Simulation summary

crystal	symmetry	case	functional	remark	result	experiment
Cs2RuCl6	Fm-3m	+1.5% uniaxial strain along [001]	PBE	-	largest spin moment on one atom 1.231 μB	-
PdAl₂	Fm3̄m	-	EAM (force field)	-	lowest optical phonon at the zone centre (negative if imaginary) 206.1 cm⁻¹	-
MnTe	P6₃/mmc	biaxial ε_∥ = +2.4%, (0001) plane	LDA	-	mean Fermi velocity 3.019 10⁵ m/s; largest spin moment on one atom 4.238 μB; energy relative to the unstrained cell 6.757 meV/atom; mean in-plane stress, positive in tension 2.045 GPa	MnTe (P63/mmc): ordered moment = 4.62 μB (for Mn, at 2 K, by neutron diffraction, on a single crystal)
B2 CoGa	Pm3̄m	biaxial ε_∥ = -4.5%, (001) plane	PET-MAD-S 1.6 (machine-learned potential)	-	volume 11.2 Å³ per atom	unstrained CoGa (Pm-3m): volume = 11.92 Å³/atom (diffraction)
Sr2ZrRuO6	Pmna	-	PBE	-	density 5.782 g/cm³; mean distance to the nearest neighbour 2.134 Å; lattice constant a 5.723 Å; lattice constant b 8.077 Å; lattice constant c 5.760 Å; mean distance from the Ru site to its 6 nearest neighbours 2.037 Å	-
W	Im-3m	-	r2SCAN	-	density of states within about 0.2 eV of the Fermi level 0.392 states/eV per atom; mean Fermi velocity 8.738 10⁵ m/s; shear modulus (Hill average) 159.1 GPa; Young's modulus (Hill average) 411.6 GPa; elastic constant C11 570.4 GPa; elastic constant C12 213.2 GPa	shear modulus = 150 GPa (soft), Young's modulus = 411 GPa (fiber), C11 = 523.3 GPa (single crystal, 300 K, adiabatic), C12 = 205.8 GPa (single crystal, 293 K, ultrasonic)
TiSi₃Ge₄	P4̄3m	-	GFN1-xTB (tight binding)	doubtful: the gap is so narrow that the bands may be inverted	mean electron mass 1.19 electron masses	-
TiMoCo2Si2	Pmc21	-	PBE	-	calculated band gap 0.00 eV	-
Ag₂CdMg	P4/mmm	-	LDA	-	calculated band gap 0.00 eV	-
GaSbSeTe2	R3m	-	PBE+D3(BJ)	-	volume 27.0 Å³ per atom	-
MnFePd₆	Fm3̄m	-	PBE	-	bulk modulus 161 GPa	-
B2 CoAl	Pm3̄m	[001] axis strained uniaxially by +2.25%	PBEsol	-	volume 11.3 Å³ per atom	-
GeSi₇	R3m	biaxial ε_∥ = -3%, (0001) plane	LDA	-	lattice constant a 3.730 Å; lattice constant c 38.17 Å; density 2.917 g/cm³; mean distance to the nearest neighbour 2.309 Å; shortest distance from Ge to its first shell of neighbours 2.322 Å; longest distance from Ge to its first shell of neighbours 2.376 Å	-
Cu₂SnO₃	Cc	-	PBE	-	volume 14.7 Å³ per atom	-
Mn₂FePtNi₄	Pmm2	biaxial ε_∥ = -3%, (010) plane	PBEsol	-	density of states within about 0.2 eV of the Fermi level 1.163 states/eV per atom; spin polarisation near the Fermi level 17.05 %; largest spin moment on one atom 3.042 μB; energy relative to the unstrained cell 19.47 meV/atom; mean in-plane stress, positive in tension -9.753 GPa	-
AgIn₂	P3̄m1	-	PBEsol	-	volume 21.8 Å³ per atom	AgIn2 (I4/mcm): volume = 22.17 Å³/atom (diffraction)